- SnWO4 (Pc): r²SCAN mean atomic volume 16 Å³/atom; vs measured: SnWO4 (Pnna): volume = 13.65 Å³/atom (diffraction)
- BiBr (C2/m): rev-vdW-DF2 mean atomic volume 35 Å³/atom